How well do first-principles methods describe SrBi2Ta2O9 (Aea2)?

### Volume
| source | value | notes |
|---|---|---|
| r²SCAN | 13.94 Å³/atom | calculated |
| lab | 13.74 Å³/atom | diffraction |